First-principles data

compound & symmetry & case & functional & remark & result & measured \\
\hline
chalcopyrite-type zinc tin antimonide & - & - & WC & - & E$_{f}$ 0.0 eV atom⁻¹ & - \\
Co$_{2}$FeSiGe & Pmma & - & DFT (r2SCAN) & doubtful: it includes the strain energy of another functional's geometry & E$_{f}$ -0.2 eV atom⁻¹ & - \\
scandium monotelluride & P4/nmm & (110) surface plane, slab thickness = 8.4 Å & DFT (PBEsol) & - & calculated VBM–CBM gap 0.0 eV & - \\
Mo2SSeTe2 & C2/m, monoclinic & 2D form, 2 layers thick & rev-vdW-DF2 & - & calculated minimum direct energy gap 1.022 eV & - \\
CoPtNi$_{2}$ intermetallic & I-4m2 & neutral Co vacancy (VCo), 32-atom supercell, elemental reference states & r2SCAN+rVV10 & doubtful: it includes the strain energy of another functional's geometry & formation energy E$_{f}$ 1.4 eV & - \\
niobium boride Nb$_{3}$B$_{2}$ & P4/mbm & - & v2-sregTM & - & electronic density of states near the Fermi level (within about 0.4 eV) 0.311 states/eV per atom & - \\
palladium zirconium molybdenum selenide PdZrMoSe$_{6}$ & Cm & freestanding sheet, 2 ML & rVV10 & doubtful & vacuum work function 5.6 eV & - \\
copper(I) tetracyanoborate & P-43m & - & hybrid DFT (HSE06) & - & a 5.441 angstrom; ρ$_{calc}$ 1.839 g/cm3; avg. NN distance r$_{NN}$ 1.277 angstrom; avg. distance from Cu to its 4 NNs 1.977 angstrom & a = 5.431 Å (X-ray diffraction), density 1.94 g/cm³ (experimental density, not X-ray) \\
Ba$_{2}$ZnBi$_{2}$ intermetallic & Ibam & - & hybrid DFT (HSE06) & - & E$_{f}$ -0.9 eV atom⁻¹ & - \\
Ni$_{3}$Cu intermetallic & C2/m & Fe-for-Ni substitution (FeNi) (next to 4 Cu and 8 Ni), substituted fraction x = 1/27 & DFT (r2SCAN) & - & electronic density of states near the Fermi level (within about 0.4 eV) 0.925 states/eV per atom; spin polarization near the Fermi level -66.82 %; net spin magnetic moment per cell 19.16 Bohr magnetons; largest local spin magnetic moment μ$_{spin}$ 3.116 Bohr magnetons & - \\
MoRu$_{2}$Co intermetallic & P-6m2 & (11-20) surface plane, slab thickness = 8.1 Å & DFT (r2SCAN) & - & calculated VBM–CBM gap 0.0 eV & - \\
Ti3Pd4Al & Pmma & neutral Ti vacancy (site 3 of 3), 32-atom cell, from the pure elements & r2SCAN+rVV10 & doubtful: it includes the strain energy of another functional's geometry & formation energy E$_{f}$ 1.4 eV & - \\